Formula  Symmetry  System  Functional  Computed Eg [eV]  measured
monoclinic lanthanum lutetium aluminum oxide (La2LuAlO6)  P21/c  -  r²SCAN+D3(BJ)-ATM  4.8  -
Mg2ZnC3N6  C2/m  -  hybrid DFT (HSE06)  4.3  -
tetragonal mercury zinc oxide (HgZnO2)  I-42d  -  HLE17  0.2  -
monoclinic SrLi2GeS2Se2  C2  -2% biaxial strain in the (001) plane  hybrid DFT (HSE06)  2.6  -
tetragonal SrClBr  P4/nmm  -  MN15  6.1  -
trigonal hafnium niobium tungsten nitride (HfNbW2N4)  P3m1  -  DFT-PBEsol  0.0  -
monoclinic Li2TeIBr5  Cm  +2% uniaxial strain along [100], other dimensions held  HSE06+D3  2.8  -
cubic intermetallic Ni2GaAl  Fm-3m  -  hybrid DFT (HSE06)  0.0  -
monoclinic BaCoS2O8  C2/m  -  hybrid DFT (HSE06)  4.9  -
tetragonal strontium iridium gallium silicide (Sr2Ir2GaSi)  P4mm  -  HISS  0.0  -
hexagonal InGaO3  P63/mmc  -  PBEsol+SOC  1.5  InGaO3 (β-Ga2O3 type, C2/m): band gap = 3.3 eV (approximate)
RbAuH3  I4/mmm  -  DFT-PBEsol  1.9  -
SrTe  P63/mmc  -1.2% uniaxial strain along [11-20]  GW (G0W0 from r²SCAN)  3.2  unstrained SrTe (Fm-3m): smallest direct gap = 3.6 eV (optical spectroscopy)
rhombohedral Sn3Si3N8  R-3m  -  HISS+SOC  3.8  -
monoclinic intermetallic MgHf2  C2/m  -  hybrid DFT (HSE06)  0.0  -
tetragonal lanthanum orthoantimonate  I41/a  -  hybrid DFT (HSE06)  4.7  -
RbNaZnS2  C2/c  -  hybrid DFT (HSE06)  3.4  -
tetragonal beryllium zinc mercury sulfide (Be2ZnHgS4)  P-42m  +0.5% biaxial strain in the (001) plane  AK13  2.8  -
trigonal MgZn3Se2Te2  P3m1  -  evGW@r²SCAN  2.3  -
rhombohedral intermetallic Ba2Rh2Zn  R-3m  -2.4% biaxial strain in the (0001) plane  HISS  0.0  -
tetragonal indium gadolinium platinum germanide (InGdPtGe2)  I-4m2  -  AM05+U  0.0  -
hexagonal strontium nickel phosphide (SrNiP)  P-6m2  -  DFT-PBEsol  0.0  -
rhombohedral intermetallic AgZn2Ga  R3m  +2.25% shear strain between [1-100] and [11-20]  r²SCAN+rVV10  0.0  -
trigonal CdZn5S4Se2  P3m1  at 0.5 GPa  hybrid DFT (HSE06)  2.5  -
rhombohedral InGa3P2As2  R3m  +1.12% shear strain between [0001] and [1-100]  MVS  1.4  -
monoclinic Rh4As4Se3S  Cm  -  DFT (r2SCAN)  0.0  -
9R-barium ruthenate  -  +0.8% uniaxial strain along [0001]  SOGGA11  0.0  -
Hf2Sn2Te5S3  P1  -  HSE12s  0.2  -
cubic magnesium cadmium telluride (Mg3CdTe4)  P-43m  -1.5% uniaxial strain along [111]  DD-r²SCANH  3.1  Mg3CdTe4 (alloy, F-43m): band gap = 2.8 eV (film)
PtNi2Cu3  P-6m2  -  rSCAN  0.0  -
monoclinic Na2AsInTe4  P2/m  -  DFT (r2SCAN)  0.4  -
tetragonal In2SSe2  I41md  -  HISS  2.7  -